Simulation summary

We ran PET-OMat-S (machine-learned potential) on TiGa2 [Cmmm] (remark: doubtful: the cells may differ in a second way, such as a distortion that only some of them made, so their differences needn't come from the stated change) and found that its volume is 16.0 Å³/atom.
We ran optB88-vdW on BaSiF₆ (barium hexafluorosilicate) [R-3m, no. 166] and found that its volume is 13.4 Å³/atom. In the lab, BaSiF6 (R-3m) shows a volume of 13.08 Å³/atom (diffraction).
When PtNi₂Al₃ [P4/mmm, no. 123] is calculated with PET-OMat-S (machine-learned potential), the volume is 12.9 Å³/atom.
We ran PET-MAD-S 1.6 (machine-learned potential) on Mg₃Au₃Ge [R-3m, no. 166] and found that its volume is 19.4 Å³/atom.
We ran BLYP+D3(BJ)+SOC on KCdIrH₆ [F-43m, no. 216] and found that its volume is 10.4 Å³/atom.
When Cd₅ZnSSe₅ [R3, no. 146] is calculated with Stillinger-Weber (force field), the volume is 26.3 Å³/atom.
We ran HSE on Ag2CdSe4 [I41/a] and found that its volume is 23.2 Å³/atom.
When ZrCuGa2 [P4/mmm] (at 1.5 GPa) is calculated with GGA-PBEsol, the volume is 15.5 Å³/atom.
We ran PET-OMAD-S (machine-learned potential) on LaRhH₆ [R-3m, no. 166] (remark: doubtful: it relaxed to a cell whose proportions differ from the given one's by over 8%) and found that its volume is 9.3 Å³/atom.
We ran GGA-PBEsol on MgBeSe₂ [I-42d, no. 122] and found that its volume is 21.1 Å³/atom.
We ran SevenNet-l3i5 (machine-learned potential) on CuHfO₃ [R3c, no. 161] and found that its volume is 11.5 Å³/atom.
When SrCaAuSb [F-43m] is calculated with r²SCAN, the volume is 28.6 Å³/atom.
When LaInO₃ (lanthanum indate) [P6₃/mmc, no. 194] (at 16 GPa) is calculated with r²SCAN, the volume is 14.3 Å³/atom. In the lab, LaInO3 (Pnma) at ambient pressure shows a volume of 13.97 Å³/atom (295 K, diffraction).
We ran WC on Ba₅SnS₆ [C2/m, no. 12] and found that its volume is 30.8 Å³/atom.
We ran r²SCAN on ZrRuAg₂ [I4/mmm, no. 139] and found that its volume is 16.9 Å³/atom.
When ordered CdS₀.₄Se₀.₆ [R3m, no. 160] (-1% biaxial strain in the (0001) plane) is calculated with vdW-DF2, the volume is 30.2 Å³/atom.
When AgIr₇ [P4/mmm, no. 123] is calculated with r²SCAN, the volume is 14.6 Å³/atom.
When NBrCl [P-1, no. 2] is calculated with r²SCAN+D3(BJ), the volume is 27.2 Å³/atom.
We ran r²SCAN-L on CuGaI₄ [I-4, no. 82] (at 0.5 GPa) and found that its volume is 35.5 Å³/atom. When CuGaI4 (I-4) at ambient pressure is measured, the volume is 35.91 Å³/atom (diffraction).
When TaSb₄ [C2/c, no. 15] is calculated with HISS, the volume is 27.4 Å³/atom.
When GaIn₂BAs₄ [P3m1, no. 156] is calculated with PET-OMAD-S (machine-learned potential), the volume is 23.1 Å³/atom.
We ran GGA-PBEsol on Sc2CuRh3Si4 [C222] and found that its volume is 15.0 Å³/atom.
When TaW₅ [Cmmm, no. 65] is calculated with HISS, the volume is 16.0 Å³/atom.
We ran r²SCAN on Sr₆AsN [C2/m, no. 12] (-2% uniaxial strain along [100]) and found that its volume is 39.9 Å³/atom.
We ran CHGNet 0.3.0 (machine-learned potential) on Ca₂Co₄B₄ON [Cmmm, no. 65] (-2.4% uniaxial strain along [100]) and found that its volume is 10.5 Å³/atom.
When ScSn [Cmcm, no. 63] is calculated with r²SCAN, the volume is 23.7 Å³/atom.
When ordered Sc₃Hf₀.₅Zr₀.₅Cu₂ [I4/mmm, no. 139] is calculated with PET-OMat-S (machine-learned potential), the volume is 19.2 Å³/atom.
When ordered W₀.₅Mo₀.₅Se₂ [Cm, no. 8] (at 6 GPa) is calculated with GFN1-xTB (tight binding), the volume is 17.6 Å³/atom.
We ran GGA-PBEsol on Ga₆Sb₃Se₂S [C2/m, no. 12] and found that its volume is 21.1 Å³/atom.
When Na₂SrI₄ [C2/m, no. 12] is calculated with PET-OMat-S+D3(BJ) (machine-learned potential), the volume is 38.5 Å³/atom.
When TiNb₂CN₂ [I4/mmm, no. 139] is calculated with r²SCAN+D3(BJ)+SOC, the volume is 10.5 Å³/atom.
When CdCo₃O₄ [P-4m2, no. 115] is calculated with PET-OMat-S (machine-learned potential) (remark: not the ground state), the volume is 13.3 Å³/atom.